With r²SCAN+rVV10, we obtain for β-RhBi2 an atomic volume of 26 Å3/atom. As measured, RhBi2 (P21/c) has a volume of 24.14 Å³/atom (diffraction).
With DFT-HSE06, we obtain for Ba3Hf2TaNbO12 (Cmme) an atomic volume of 14 Å3/atom.
With DFT-r2SCAN, we obtain for Cu1 La2 N2 (I4/mmm) an atomic volume of 17 Å3/atom.
With r²SCAN+rVV10, we obtain for γ-AgI an atomic volume of 35 Å3/atom. Experiment gives it a volume of 34.31 Å³/atom (diffraction).